Computed values

HSE06 run on Mo5Pt [Cmmm] finished: density of states within about 0.2 eV of the Fermi level = 0.722 states/eV per atom
LDA run on ScAgCuSi [F-43m] finished: density of states within about 0.2 eV of the Fermi level = 0.287 states/eV per atom, mean Fermi velocity = 7.806 10⁵ m/s
HSE06 run on Co1 Ni2 Pd1 [R-3m] (remark: doubtful: the cells may be in different spin or electronic states, so their differences needn't come from the stated change) finished: density of states within about 0.2 eV of the Fermi level = 0.346 states/eV per atom, spin polarisation near the Fermi level = -30.65 %, largest spin moment on one atom = 2.039 μB
r2SCAN run on Al1 Co3 Mn2 [Cmmm], (100) in-plane biaxial strain of +2.25% finished: density of states within about 0.2 eV of the Fermi level = 0.499 states/eV per atom, spin polarisation near the Fermi level = 38.28 %, largest spin moment on one atom = 3.083 μB, energy relative to the unstrained cell = 14.54 meV/atom, mean in-plane stress, positive in tension = 8.525 GPa
LDA run on Al1 Zn3 [R-3m] (remark: doubtful) finished: density of states within about 0.2 eV of the Fermi level = 0.263 states/eV per atom, mean Fermi velocity = 11.85 10⁵ m/s
PBEsol run on Ir7 Ti1 [Fm-3m] finished: density of states within about 0.2 eV of the Fermi level = 0.615 states/eV per atom
HISS run on La3 Mg2 Sn1 [Cmmm] finished: density of states within about 0.2 eV of the Fermi level = 0.772 states/eV per atom
LDA (VWN) run on Re1 S3 Ta1 Te1 [P3m1] finished: density of states within about 0.2 eV of the Fermi level = 0.892 states/eV per atom, largest spin moment on one atom = 0.000 μB
HSE06 run on Au1 Sb1 Sr2 [P4/mmm] finished: density of states within about 0.2 eV of the Fermi level = 0.196 states/eV per atom, mean Fermi velocity = 9.973 10⁵ m/s
PBEsol run on Ge2 Nb2 Y1 [I4/mmm], in the YV2Ge2 lattice finished: density of states within about 0.2 eV of the Fermi level = 0.303 states/eV per atom, Drude plasma energy (mean over directions) = 4.675 eV, Drude plasma energy (in the basal plane) = 5.069 eV, resistivity times mean free path, ρλ (mean over directions) = 16.50 10⁻¹⁶ Ω m², resistivity times mean free path, ρλ (in the basal plane) = 14.67 10⁻¹⁶ Ω m², resistivity times mean free path, ρλ (along c) = 21.97 10⁻¹⁶ Ω m²
LDA run on gupeiite (Fe3Si), ε = -3.6% along [110], all other strain components zero finished: density of states within about 0.2 eV of the Fermi level = 1.063 states/eV per atom, mean Fermi velocity = 1.742 10⁵ m/s, spin polarisation near the Fermi level = 25.94 %, largest spin moment on one atom = 2.386 μB [expt.: unstrained Fe3Si (Fm-3m): ordered moment = 2.4 μB (for Fe)]
optB88-vdW run on InZrCu4 [F-43m] finished: density of states within about 0.2 eV of the Fermi level = 0.679 states/eV per atom
vdW-DF3-opt1 run on Cr4 In1 [I4/m] finished: density of states within about 0.2 eV of the Fermi level = 0.827 states/eV per atom
LDA run on Cu4 Pd1 [I4/m] finished: density of states within about 0.2 eV of the Fermi level = 0.304 states/eV per atom
PBEsol run on Ca1 In1 Zn1 [C2/m] finished: density of states within about 0.2 eV of the Fermi level = 0.390 states/eV per atom, Drude plasma energy (mean over directions) = 4.151 eV, resistivity times mean free path, ρλ (mean over directions) = 19.30 10⁻¹⁶ Ω m²
LDA run on Al4 Sc1 Y1 [F-43m] finished: density of states within about 0.2 eV of the Fermi level = 0.633 states/eV per atom
MS0 run on As1 In4 Sb3 [P3m1] finished: density of states within about 0.2 eV of the Fermi level = 0.033 states/eV per atom
r²SCAN+SOC run on ReB2-type RuB2, +1% uniaxial deformation along [0001] finished: density of states within about 0.2 eV of the Fermi level = 0.342 states/eV per atom, energy relative to the unstrained cell = 2.065 meV/atom, uniaxial stress, positive in tension = 7.613 GPa
HSE06 run on Cu1 In1 Zr1 [P63mc], in the ZrAuIn lattice finished: density of states within about 0.2 eV of the Fermi level = 0.220 states/eV per atom
LDA (VWN) run on Al4 Cu1 Ir2 Mo1 [P4mm] finished: density of states within about 0.2 eV of the Fermi level = 0.562 states/eV per atom, largest spin moment on one atom = 0.000 μB
HSEsol run on VRh3Ga2 [P4/mmm] finished: density of states within about 0.2 eV of the Fermi level = 0.312 states/eV per atom
r2SCAN run on Cu1 Pd5 Ti2 [I4/mmm], -3.6% biaxial strain parallel to (001), zero out-of-plane strain (remark: doubtful: two programs disagree under PBEsol) finished: density of states within about 0.2 eV of the Fermi level = 0.662 states/eV per atom, largest spin moment on one atom = 0.505 μB
PBEsol run on Co2 La1 Zr1 [P4/mmm] finished: density of states within about 0.2 eV of the Fermi level = 0.943 states/eV per atom, shear modulus (Hill average) = 17.95 GPa, Young's modulus (Hill average) = 51.15 GPa, elastic constant C11 = 167.6 GPa, elastic constant C12 = 82.26 GPa, elastic constant C13 = 82.67 GPa
AM05 run on C1 Ge1 Sn6 [P3m1] finished: density of states within about 0.2 eV of the Fermi level = 0.338 states/eV per atom